Calculated properties

| compound | space group | case | functional | remark | result | expt. |
|---|---|---|---|---|---|---|
| ordered Sc0.5In0.5N | P-4m2 | - | PET-OMat-S+D3(BJ) (machine-learned potential) | - | elastic constant C44 56.22 GPa; Poisson's ratio (Hill average) 0.349; longitudinal speed of sound in a polycrystal 6.070 km/s; transverse speed of sound in a polycrystal 2.926 km/s; elastic Debye temperature 396.8 K | - |
| CsKCdSe2 | P-4m2 | on the lattice of CsKMgSe2 | MACE-MPA-0 (machine-learned potential) | - | elastic constant C44 5.79 GPa; Poisson's ratio (Hill average) 0.348; longitudinal speed of sound in a polycrystal 3.024 km/s; transverse speed of sound in a polycrystal 1.461 km/s; elastic Debye temperature 148.1 K | - |
| BaSnRu2O6 | P4/mmm | - | SevenNet-l3i5 (machine-learned potential) | - | elastic constant C44 52.67 GPa | - |
| PtCoSi4 | R-3m | - | PET-OMat-S (machine-learned potential) | - | elastic constant C44 47.01 GPa; Poisson's ratio (Hill average) 0.367; longitudinal speed of sound in a polycrystal 5.686 km/s; transverse speed of sound in a polycrystal 2.603 km/s; elastic Debye temperature 358.4 K | - |
| Pb2ZrTiO6 | P4mm | - | MACE-MPA-0 (machine-learned potential) | - | elastic constant C44 7.67 GPa; Poisson's ratio (Hill average) 0.351; longitudinal speed of sound in a polycrystal 3.385 km/s; transverse speed of sound in a polycrystal 1.623 km/s; elastic Debye temperature 221.9 K | - |
| LiAg2Sn | Fm-3m | lattice fixed to that of LiPd2Sn | PBEsol | - | elastic constant C44 68.35 GPa; Poisson's ratio (Hill average) 0.404 | - |
| Sr2ZrSnO6 | P4/m | - | MACE-MPA-0 (machine-learned potential) | - | elastic constant C44 82.09 GPa; Poisson's ratio (Hill average) 0.251; longitudinal speed of sound in a polycrystal 6.654 km/s; transverse speed of sound in a polycrystal 3.835 km/s; elastic Debye temperature 525.0 K | - |
| CoAl2B6 | R-3m | - | MACE-MPA-0 (machine-learned potential) | not the ground state | elastic constant C44 19.79 GPa; Poisson's ratio (Hill average) 0.382 | - |
| Ga3As2Sb | P3m1 | - | r2SCAN | - | elastic constant C44 36.73 GPa; Poisson's ratio (Hill average) 0.237; Vickers hardness (empirical estimate) 6.123 GPa; longitudinal speed of sound in a polycrystal 4.683 km/s; transverse speed of sound in a polycrystal 2.748 km/s; elastic Debye temperature 311.1 K | - |
| Ce2TeS | P4/mmm | - | PET-OMat-S (machine-learned potential) | - | elastic constant C44 12.10 GPa; Poisson's ratio (Hill average) 0.248; longitudinal speed of sound in a polycrystal 3.594 km/s; transverse speed of sound in a polycrystal 2.079 km/s; elastic Debye temperature 225.2 K | - |
| Ba2TiSnO6 | P4/mmm | on the lattice of Sr2TiSnO6 | MACE-MPA-0 (machine-learned potential) | - | elastic constant C44 110.0 GPa | - |
| Mo3InS3 | P6_3/m | - | LDA | - | elastic constant C44 29.35 GPa; Poisson's ratio (Hill average) 0.259; longitudinal speed of sound in a polycrystal 3.637 km/s; transverse speed of sound in a polycrystal 2.074 km/s; elastic Debye temperature 259.7 K | - |
| KBa4Bi3O | I4/mcm | lattice fixed to that of KBa4Sb3O | SevenNet-0 (machine-learned potential) | - | elastic constant C44 11.11 GPa; Poisson's ratio (Hill average) 0.326; longitudinal speed of sound in a polycrystal 2.426 km/s; transverse speed of sound in a polycrystal 1.234 km/s; elastic Debye temperature 123.2 K | - |
| In2Te5 | I4/m | - | PET-OMAD-S (machine-learned potential) | - | elastic constant C44 14.78 GPa; Poisson's ratio (Hill average) 0.214; longitudinal speed of sound in a polycrystal 2.656 km/s; transverse speed of sound in a polycrystal 1.602 km/s; elastic Debye temperature 164.2 K | - |
| Co2NCl | P3m1 | - | MACE-MPA-0 (machine-learned potential) | doubtful: it relaxed to a cell whose proportions differ from the given one's by over 8% | elastic constant C44 26.53 GPa; Poisson's ratio (Hill average) 0.298; longitudinal speed of sound in a polycrystal 4.465 km/s; transverse speed of sound in a polycrystal 2.394 km/s; elastic Debye temperature 328.4 K | - |
| ordered AuAl1.25In0.75 | P-42m | - | PET-OMat-S (machine-learned potential) | - | elastic constant C44 28.79 GPa; Poisson's ratio (Hill average) 0.364; longitudinal speed of sound in a polycrystal 3.654 km/s; transverse speed of sound in a polycrystal 1.688 km/s; elastic Debye temperature 206.3 K | - |
| RhIrAl2 | P4/mmm | - | SevenNet-0 (machine-learned potential) | - | elastic constant C44 53.87 GPa; Poisson's ratio (Hill average) 0.412; longitudinal speed of sound in a polycrystal 5.068 km/s; transverse speed of sound in a polycrystal 1.959 km/s; elastic Debye temperature 276.6 K | - |
| cubic LaH2 | - | - | LDA | - | elastic constant C44 47.51 GPa; Poisson's ratio (Hill average) 0.299; longitudinal speed of sound in a polycrystal 4.551 km/s; transverse speed of sound in a polycrystal 2.437 km/s; elastic Debye temperature 333.7 K | Debye temperature 243 K |
| YGaN2 | R-3m | - | PET-MAD-S 1.6 (machine-learned potential) | - | elastic constant C44 70.79 GPa; Poisson's ratio (Hill average) 0.354; longitudinal speed of sound in a polycrystal 6.385 km/s; transverse speed of sound in a polycrystal 3.033 km/s; elastic Debye temperature 444.7 K | - |
| ScSi2NbO8 | I-4m2 | - | MACE-MPA-0 (machine-learned potential) | - | elastic constant C44 78.51 GPa; Poisson's ratio (Hill average) 0.310; longitudinal speed of sound in a polycrystal 8.744 km/s; transverse speed of sound in a polycrystal 4.587 km/s; elastic Debye temperature 690.2 K | - |
| MgSnN2 | P-6m2 | - | PET-OMat-S (machine-learned potential) | - | elastic constant C44 109.5 GPa | - |
| α-Ti | - | - | GFN1-xTB (tight binding) | - | elastic constant C44 46.85 GPa; Poisson's ratio (Hill average) 0.337; longitudinal speed of sound in a polycrystal 7.230 km/s; transverse speed of sound in a polycrystal 3.587 km/s; elastic Debye temperature 454.8 K | C44 46.7 GPa (single crystal, 300 K), Poisson's ratio 0.321 (293 K), longitudinal speed of sound 6100 m/s (298 K), transverse speed of sound 3182 m/s (293 K), Debye temperature 420 K (compiled low-temperature limit) |
| PbCO4 | P4/nbm | - | MACE-MPA-0 (machine-learned potential) | - | elastic constant C44 16.16 GPa | - |
| ordered GeS1.75Se0.25 | R3m | - | PET-OMAD-S (machine-learned potential) | - | elastic constant C44 32.10 GPa | - |